DFT results

We ran rev-vdW-DF2 on AuGaAl (I-4m2) (under +4.5% of biaxial strain in the (001) plane) and found that its density of states within about 0.4 eV of the Fermi level is 0.298 states/eV per atom.

When germanium incorporated on the antimony sublattice in Bi2SbSe3 (P-3m1) (substitution level 1/4) is calculated with r2SCAN, the lattice constant a is 4.522 Å, the lattice constant c is 9.140 Å, the mean distance from the doped site to its 6 nearest neighbours is 2.911 Å and the change in volume per atom is -1.016 %.

When ZnGeAsP (I212121) is calculated with HSE06, the calculated band gap is 1.6 eV.

We ran PBE on Ti5C2N3 (I4/mmm) and found that its lattice constant a is 3.026 Å and its lattice constant c is 21.42 Å.

When Ni4GeSi3 (Pm) is calculated with PET-OMat-S (machine-learned potential), the energy of formation is -0.4 eV/atom.

We ran PBEsol on zincblende AlP (F-43m) and found that its volume is 21 Å³/atom.

We ran PBEsol on the Ta3WN4(100) surface (Imm2) (7.3 Å thick) and found that its calculated band gap is 0.0 eV.

When hafnium incorporated on the yttrium sublattice in C15 YIr2 (Fd-3m) (substitution level 1/8) is calculated with r2SCAN, the substitution energy is 0.7 eV.

Experimentally, InS (Pnnm) has a smallest direct gap of 2.45 eV (single crystal, 290 K, electroreflectance). When InS (P-6m2) is calculated with LDA, the calculated smallest direct gap is 0.511 eV.

When Ge7C (P-43m) is calculated with PBEsol, the density of states within about 0.4 eV of the Fermi level is 0.126 states/eV per atom.

When the 2H-SiC(11-20) surface (P6_3mc) (10.8 Å layer with hydrogen surface passivation) is calculated with PBEsol, the ionization energy is 5.0 eV.

When CsRb3K2Br6 (Cmmm) is calculated with SevenNet-l3i5 (machine-learned potential), the shear modulus (Hill average) is 5.44 GPa, the Young's modulus (Hill average) is 14.49 GPa, the highest zone-centre vibration of the computed cell is 104.3 cm⁻¹, the energy of mixing from CsRbBr2 and RbKBr2 in the P4/mmm structure is 5.667 meV/atom, the Poisson's ratio (Hill average) is 0.331 and the longitudinal speed of sound in a polycrystal is 2.464 km/s.

In experiments on WSi2 (I4/mmm), the work function is 4.7 eV (approximate mid-value of reported values). When the hexagonal WSi2(0001) surface (11.0 Å thick) is calculated with PBEsol, the work function is 4.4 eV.

We ran PBE on a neutral antimony-site vacancy (next to 3 Ga and 1 In) in InGa2Sb3 (P3m1) (24-atom supercell, referenced to the pure elements) and found that its defect formation energy is 2.1 eV.

When the chalcopyrite MgSiP2(110) surface (4.1 Å thick) is calculated with MACE-MPA-0 (machine-learned potential), the surface energy is 0.7 J/m2.

We ran revPBE on a sheet of Zr2Sn2S4Te3Se and found that its density of states within about 0.4 eV of the Fermi level is 0.314 states/eV per atom and its energy of mixing from ZrSnS2Se2 and ZrSnS2Te2 as such sheets is 1.008 meV/atom.

When a neutral aluminum antisite on the iron site (13-fold site) in Fe6AlAsN2 (I-42m) (40-atom supercell, referenced to the pure elements) is calculated with PBE, the defect formation energy is 0.7 eV.

We ran revPBE on the (100) surface of NiAl5 (Cmmm) (3.9 Å film) and found that its work function is 4.0 eV.

We ran PBEsol on RbAuBr3 (C2/m) (remark: doubtful) and found that its mean distance from Br to its nearest neighbour is 2.464 Å.

We ran r2SCAN on the Heusler Ni2MgSn(110) surface (10.8 Å thick) and found that its density of states within about 0.2 eV of the Fermi level is 0.530 states/eV per atom.

When In2Al3As5 (Imm2) is calculated with MACE-MPA-0 (machine-learned potential), the bulk modulus is 66 GPa.

We ran PBE+D3(BJ) on a 2D sheet of NiSe (P4/nmm) (3-layer) and found that its calculated band gap is 0.0 eV.

We ran vdW-DF2 on N substituting for O (next to 1 Hf and 2 Ir) in HfNbIr2O8 (C2/m) (6.25% N) and found that its density of states within about 0.4 eV of the Fermi level is 0.258 states/eV per atom.

We ran LDA on the InAlAsSb(11-20) surface (R3m) (8.8 Å thick) and found that its ionization energy is 5.1 eV.

We ran PBEsol on Ti5VC6 (C2/m) and found that its energy of formation is -0.9 eV/atom.

When FeNiB2 (Pmn2_1) is calculated with LDA, the volume is 8 Å³/atom.

When Ti2VCN2 (Immm) is calculated with PBEsol, the energy of formation is -1.4 eV/atom.

We ran PBEsol on bismuth incorporated on the silicon sublattice in CoNiSi (F-43m) (substitution level 1/8) (remark: doubtful) and found that its net spin moment of the cell is 10.3 μB.

When germanium incorporated on the nitrogen sublattice in AcN (P6_3mc) (substitution level 1/24) is calculated with r2SCAN, the lattice constant a is 4.301 Å, the lattice constant c is 6.344 Å, the mean distance from the doped site to its 4 nearest neighbours is 2.969 Å and the change in volume per atom is 1.847 %.

When TiNbC2 (P4/mmm) is calculated with PBEsol, the lattice constant a is 3.098 Å, the lattice constant c is 4.373 Å, the density is 6.518 g/cm³, the mean distance to the nearest neighbour is 2.187 Å and the shortest distance between two atoms is 2.187 Å.

We ran LDA on a neutral sulfur-site vacancy (site 1 of 2) in Ga4TeSeS2 (P3m1) (32-atom supercell, referenced to the pure elements) (remark: doubtful: it includes the strain energy of another functional's geometry) and found that its defect formation energy is 3.5 eV.

When Sn5ZnO6 (Pm) is calculated with SevenNet-l3i5+D3(BJ) (machine-learned potential), the bulk modulus is 33 GPa.